1. lead nickelate (R3c): r²SCAN+U+rVV10 volume per atom 11.7 Å3/atom
2. caesium tetrachloroferrate(III) (Cmcm): r²SCAN+U+rVV10 volume per atom 29.8 Å3/atom [experimental value: CsFeCl4 (Pnma): volume = 32.85 Å³/atom (diffraction)]
3. CrCl (Cmcm): r²SCAN+U volume per atom 22.0 Å3/atom
4. Fe₄HfP₂ (P4₂/mnm): r2SCAN volume per atom 12.7 Å3/atom
5. NiCo₄La (P-6m2): r2SCAN volume per atom 14.5 Å3/atom
6. KF3 (Pnma): r²SCAN+rVV10 volume per atom 14.9 Å3/atom
7. BiCaF₇ (Pmmn): r2SCAN volume per atom 16.1 Å3/atom
8. CdRhTi₄ (P4/mmm): r2SCAN volume per atom 16.8 Å3/atom